How well do first-principles methods describe K2B12H12 (Fm-3)?

Volume. Calculations give 10.86 Å³/atom with r2SCAN+rVV10 and 11.29 Å³/atom with r²SCAN. Experiment gives 11.55 Å³/atom (diffraction).